DFT results

formula	space group	system	functional	remark	highest-frequency Γ mode without LO–TO splitting [cm^-1]	observed
hexagonal AlCu	P6/mmm, hexagonal	uniaxial ε_[11̄00] = +2.4%, ε_⊥ = 0	EAM (force field)	without LO-TO splitting	351	-
tetragonal KCoO₂	P4/nmm, tetragonal	+1% (001) biaxial strain	B3LYP	not the ground state; without LO-TO splitting	784	-
HfTaSi	Ima2	-	HSE06	without LO-TO splitting	394	-
monoclinic ordered Hf₀.₅Ti₀.₅Te₂	P2/m, monoclinic	at 6 GPa	optB88-vdW	without LO-TO splitting	260	-
hexagonal zinc telluride	P6₄22, hexagonal	[0001]–[11̄00] shear strain: +4.5%	PET-OMAD-S (machine-learned potential)	without LO-TO splitting	208	unstrained ZnTe (zinc blende, F-43m): highest zone-centre phonon 177 cm⁻¹ (single crystal, 300 K, off-resonance Raman)
tetragonal zinc gallium selenide	P4̄2m, tetragonal	-	PET-OMAD-S+D3(BJ) (machine-learned potential)	without LO-TO splitting	272	ZnGa2Se4 (alloy, I-42m): highest zone-centre phonon 260.4 cm⁻¹ (room-temperature Raman)
tetragonal SrNiSi	P4/nmm, tetragonal	-0.5% (001) biaxial strain	CHGNet 0.3.0 (machine-learned potential)	doubtful: it relaxed to a cell whose proportions differ from the given one's by over 8%; without LO-TO splitting	271	-
KIrS2	P3m1	-	PBEsol	without LO-TO splitting	349	-